Simulation summary

We ran DFT-PBEsol on TaNb2N3 (P-6m2) and found that its formation enthalpy is -1.33 eV/atom.

We ran DFT-PBE on Ti$_3$WAl$_2$C$_2$ (P3m1, #156) and found that its formation enthalpy is -0.62 eV/atom.

We ran DFT-PBEsol on CdZnSe2 (P3m1) and found that its formation enthalpy is -0.58 eV/atom.

When HfRh3 (Pm-3m) is calculated with PET-OMAD-S (machine-learned potential), the formation enthalpy is -0.75 eV/atom.

We ran MS2 on CdPbSe2 (P-4m2) and found that its formation enthalpy is -0.38 eV/atom.

We ran SCAN on A15 Ta3Si (Pm-3n) (remark: doubtful: it includes the strain energy of another functional's geometry) and found that its formation enthalpy is -0.27 eV/atom. Measurements on Ta3Si (P42/n) find a formation enthalpy of -37 kcal/mol (298 K).

We ran DFT-PBEsol on TaAl (P4/mmm, #123) and found that its formation enthalpy is -0.22 eV/atom. Experiment gives TaAl (phase not stated) a formation enthalpy of -19.2 kcal/mol (298 K).

We ran DFT (LDA) on Y$_4$Bi$_3$As (Pm$\bar{3}$m, #221) (remark: doubtful: it includes the strain energy of another functional's geometry) and found that its formation enthalpy is -1.14 eV/atom.

We ran PBE+D3(BJ) on CsCl-type LaZn and found that its formation enthalpy is -0.30 eV/atom. Experimentally, it has a formation enthalpy of -60 kJ/mol (give or take 0.053, at 298 K, by solution calorimetry in tin).

We ran PET-OMat-S (machine-learned potential) on YGaN$_2$ (P3m1, #156) and found that its formation enthalpy is -0.88 eV/atom.

We ran PET-OMat-S (machine-learned potential) on LiHgAs (F-43m) and found that its formation enthalpy is -0.31 eV/atom.

We ran DFT (LDA) on CaZn$_5$ (P6/mmm, #191) and found that its formation enthalpy is -0.25 eV/atom. Measurements on CaZn5 (P6/mmm) find a formation enthalpy of -138.1 kJ/mol (ξ).